{"compound": "MnV2Se4", "space_group": "C2/m", "method": "DFT (r2SCAN)", "C44 [GPa]": 48.7, "C55 [GPa]": 39.3, "C66 [GPa]": 26.4, "C15 [GPa]": -8.8, "C25 [GPa]": 1.6, "C35 [GPa]": -6.2}
{"compound": "Ir2PtGe4", "space_group": "C2/m", "method": "DFT (r2SCAN)", "bare plasma frequency ω_pl [eV]": 3.89, "r.m.s. Fermi speed [×10⁵ m/s]": 6.29, "λ × ρ_0 [×10⁻¹⁶ Ω m²]": 22.1, "smallest intraband plasma frequency [eV]": 2.55, "Drude plasma energy (maximum over directions) [eV]": 5.43, "resistivity–mean free path product along the best axis [×10⁻¹⁶ Ω m²]": 11.8}
{"compound": "RbNdSe4", "space_group": "P4/nbm, No. 125", "method": "r²SCAN+rVV10", "remark": "4f levels left out", "energy above the ground-state hull [meV per atom]": 0.0, "calculated density [g cm⁻³]": 5.21}
{"compound": "Rb2Pb3Br8", "space_group": "C2/m, No. 12", "method": "hybrid DFT (HSE06)", "computed band gap E_g [eV]": 3.87}
{"compound": "copper selenophosphate (Cu3PSe4)", "space_group": "P-43m, No. 215", "method": "hybrid DFT (HSE06)", "computed band gap E_g [eV]": 0.00, "expt.": "Cu3PSe4 (Pmn21): band gap 1.35 eV (optical band gap)"}
{"compound": "Y2CuGa3", "space_group": "Pmm2", "method": "DFT (r2SCAN)", "ΔE_f [eV per atom]": -0.67}
{"compound": "La8Co2N", "space_group": "C2/m", "method": "DFT (r2SCAN)", "bare plasma frequency ω_pl [eV]": 2.03, "r.m.s. Fermi speed [×10⁵ m/s]": 2.33, "λ × ρ_0 [×10⁻¹⁶ Ω m²]": 30.4, "smallest intraband plasma frequency [eV]": 1.73, "Drude plasma energy (maximum over directions) [eV]": 2.43, "resistivity–mean free path product along the best axis [×10⁻¹⁶ Ω m²]": 22.4}
{"compound": "MgMnP", "space_group": "P4/nmm, No. 129", "method": "DFT (r2SCAN)", "Mn 3d PDOS per atom integrated over occupied states": 5.9, "occupied Mn 3d band center relative to the Fermi level [eV]": -2.85, "P 3p PDOS per atom integrated over occupied states": 4.5, "occupied P 3p band center relative to the Fermi level [eV]": -4.57}
{"compound": "Sc2Pt4InGe", "space_group": "Amm2, No. 38", "method": "DFT (r2SCAN)", "reflectivity for light of wavelength 450 nm [%]": 44, "reflectivity for light of wavelength 550 nm [%]": 48, "reflectivity for light of wavelength 633 nm [%]": 51, "reflectivity for light of wavelength 650 nm [%]": 52}
{"compound": "C36H20N10O10Pb2", "space_group": "P-1", "method": "r²SCAN+rVV10", "hole effective mass at 3° from the a axis [mₑ]": 4.6, "hole mass m_h at 4° off the b-axis [mₑ]": 16}
{"compound": "K2In2GeO6", "space_group": "C2/m, No. 12", "method": "r²SCAN shifted to the HSE06 gap", "direct-transition absorption onset at α = 1 × 10⁴ cm⁻¹ [eV]": 4.60, "computed optical absorption onset relative to E_g [eV]": 0.66, "direct-transition absorption onset at α = 10 × 10⁴ cm⁻¹ [eV]": 5.12, "589 nm absorption coefficient due to k-conserving transitions [per μm]": 0.00, "η_max of an ideal 0.5 μm thick solar cell (direct transitions only) [%]": 0.0}
{"compound": "SrYGa3", "space_group": "Cmcm, No. 63", "method": "DFT (r2SCAN)", "average Bader volume of Sr [Å^3]": 19.8, "average Bader volume of Y [Å^3]": 18.9, "average Bader volume of Ga [Å^3]": 28.3}